First-principles data

NbW2TiSi4 (Pmm2, orthorhombic), +2% [010] uniaxial strain by PET-OMat-S (machine-learned potential) => volume 15.2 Å³ per atom
NbTa2Hf2C5 (R-3m, rhombohedral), (0001) biaxial strain, ε = +1% by SevenNet-l3i5 (machine-learned potential) => volume 11.9 Å³ per atom
tellurium (Te) (C2/m, monoclinic) by DFT (LDA) (remark: doubtful: it includes the strain energy of another functional's geometry) => energy relative to the P3221 structure 17.93 meV/atom
orthorhombic perovskite strontium zirconium trioxide (Pnma, orthorhombic) by DFT-PBE => mean electron effective mass 0.68 electron masses
ordered In0.5Ga0.5Se (Cm, monoclinic) by SevenNet-l3i5 (machine-learned potential) (remark: doubtful: it includes the strain energy of another functional's geometry) => formation energy -0.52 eV per atom
tetragonal strontium titanium trioxide (I4/mcm, tetragonal) by PBEsol+U => volume 12.1 Å³ per atom [experiment: volume = 11.84 Å³/atom (diffraction)]
BeNaSb (P63/mmc, hexagonal), (0001) biaxial strain, ε = -2.4% by DFT (r2SCAN) => energy relative to the unstrained cell 14.65 meV/atom, mean in-plane stress, positive in tension -4.256 GPa
Ti8CN7 (Cmmm, orthorhombic) by PET-OMat-S (machine-learned potential) => volume 9.7 Å³ per atom
SrAlGeH (P3m1) by DFT (r2SCAN) => elastic constant C33 71.55 GPa, elastic constant C44 41.69 GPa, Poisson's ratio (Hill average) 0.184, longitudinal speed of sound in a polycrystal 5.280 km/s, transverse speed of sound in a polycrystal 3.286 km/s, elastic Debye temperature 400.6 K
NiPtV (Imm2, orthorhombic) by DFT-PBE => density of states within about 0.2 eV of the Fermi level 0.792 states/eV per atom, mean Fermi velocity 3.626 10⁵ m/s
rock-salt hafnium(III) nitride (Fm-3m, cubic) by DFT-PBEsol => volume 11.3 Å³ per atom [experiment: volume = 11.53 Å³/atom (diffraction)]
BiSbS3 (C2), +2.4% biaxial strain in the (100) plane by CHGNet 0.3.0 (machine-learned potential) (remark: doubtful: it relaxed to a cell whose proportions differ from the given one's by over 8%) => energy relative to the unstrained cell 1.844 meV/atom, mean in-plane stress, positive in tension 0.332 GPa
Ga2Al2GeO8 (Cm), -0.8% biaxial strain in the (001) plane by DFT-PBE => longest distance from Al to its first shell of neighbours 1.999 Å, strain normal to the (001) plane 0.543 %
Sr3CdFe2O6 (C2/m), -0.8% biaxial strain in the (100) plane by DFT-PBE => density of states within about 0.4 eV of the Fermi level 0.338 states/eV per atom, spin polarisation near the Fermi level -53.94 %, largest spin moment on one atom 2.956 μB, energy relative to the unstrained cell 1.470 meV/atom, mean in-plane stress, positive in tension -1.702 GPa
CuNa3I4 (R-3m, rhombohedral), at 1.5 GPa by PBEsol+U => theoretical smallest direct gap 2.918 eV
Mn2PCl (P3m1) by DFT-PBE (remark: not the ground state; doubtful: it includes the strain energy of another functional's geometry) => formation energy -0.07 eV per atom